[HSE06] orthorhombic lanthanum yttrium oxide (LaYO₃) (No. 73): calculated VBM–CBM gap = 5.24 eV
[r2SCAN+rVV10] cubic Mn₂Y₂O₇ (No. 227): largest atom-resolved magnetic moment = 2.57 μ_B, saturation magnetic polarisation Js = 0.58 T, energy of the lowest non-ferromagnetic order relative to the ferromagnetic state = 1 meV per magnetic atom; vs measured: saturation moment per atom = 0.4818 μB (powder, 5 K, magnetization versus field)
[r2SCAN+rVV10] tetragonal VTaO₄ (No. 109): largest atom-resolved magnetic moment = 1.50 μ_B, saturation magnetic polarisation Js = 0.35 T, energy of the lowest non-ferromagnetic order relative to the ferromagnetic state = 10 meV per magnetic atom
[r2SCAN+rVV10] cubic PbLa₃N (No. 221): total magnetic moment per atom = 0.00 μ_B/atom